DFT results

Ga4TeSe3 (P3m1) by PET-OMAD-S+D3(BJ) (machine-learned potential) → heat of formation -0.43 eV per atom
Hf2PbC (P63/mmc) by r²SCAN → heat of formation -0.76 eV per atom
IrCu2 (I4/mmm) by PBEsol → heat of formation 0.15 eV per atom
SnGe (I-4m2) by rev-vdW-DF2 (remark: doubtful: it includes the strain energy of another functional's geometry) → heat of formation 0.14 eV per atom
TiTa2Nb2N5 (C2/m) by SevenNet-l3i5 (machine-learned potential) → heat of formation -1.12 eV per atom
GeSb2Te4 (I-4m2) by LDA → heat of formation 0.02 eV per atom; vs measured: GeSb2Te4 (phase not stated): formation enthalpy = -92 kJ/mol
BHfN2Cl (I-4m2) by r²SCAN → heat of formation -1.35 eV per atom
SnSi6C7 (R3m) by PBEsol+D3 (remark: doubtful: it includes the strain energy of another functional's geometry) → heat of formation -0.02 eV per atom
HfZrO4 (R-3m) by PBE → heat of formation -3.46 eV per atom
CrTaS4 (Cmmm) by PBEsol → heat of formation -0.75 eV per atom
PtSn4 (Ccce) by PBE → heat of formation -0.28 eV per atom
Al3PAs2 (P3m1) by PBE → heat of formation -0.53 eV per atom
ZrO2 (P42/nmc) by PBE (remark: doubtful: it includes the strain energy of another functional's geometry) → heat of formation -3.41 eV per atom; vs measured: ZrO2 (monoclinic, P21/c): formation enthalpy = -1100.6 kJ/mol (298 K)
SiSe2 (P-3m1) by rev-vdW-DF2 → heat of formation -0.32 eV per atom; vs measured: SiSe2 (Ibam): formation enthalpy = -180 kJ/mol (298 K, thermochemical tables)
BiNbO4 (Cmmm) by vdW-DF-cx → heat of formation -2.10 eV per atom
Zr6Co7Al16 (Fm-3m) by PBE → heat of formation -0.58 eV per atom
Rb2CuBiF6 (P4/mmm) by PBEsol → heat of formation -2.17 eV per atom
HfTi3Si4 (Pm) by r²SCAN → heat of formation -0.80 eV per atom
HfTi2ZrO8 (Pmm2) by PW91 (remark: doubtful: it includes the strain energy of another functional's geometry) → heat of formation -3.28 eV per atom
ScB3N4 (Imm2) by PBE (remark: doubtful: it includes the strain energy of another functional's geometry) → heat of formation -0.65 eV per atom
HfZr3S8 (Cmmm) by PBEsol → heat of formation -1.34 eV per atom
ZnSnO2 (P4/nmm) by vdW-DF-cx → heat of formation -1.29 eV per atom
pyrite-type IrO2 by SevenNet-l3i5 (machine-learned potential) → heat of formation -0.68 eV per atom; vs measured: IrO2 (tetragonal, P42/mnm): formation enthalpy = -242 kJ/mol
ScGa2AlO6 (R3) by revPBE → heat of formation -2.33 eV per atom
LiTlCrF6 (P-3) by PBE+U → heat of formation -2.67 eV per atom
SnGeS2 (P4/mmm) by PET-MAD-S 1.6 (machine-learned potential) → heat of formation -0.26 eV per atom
Sr2Ca2As2O (Imm2) by PBEsol → heat of formation -1.68 eV per atom
Hg5SSe2Te2 (R3m) by optB88-vdW → heat of formation -0.25 eV per atom
HfTi3Se8 (P-43m) by PBEsol → heat of formation -0.83 eV per atom
Ga2PAs (Pm), Pm order with 44% unlike pairs by PBE → heat of formation -0.37 eV per atom
In5Sc3N8 (Cmm2) by PET-MAD-S 1.6 (machine-learned potential) → heat of formation -0.77 eV per atom
MnCrB7C (Pm) by LDA (remark: doubtful: it includes the strain energy of another functional's geometry) → heat of formation -0.17 eV per atom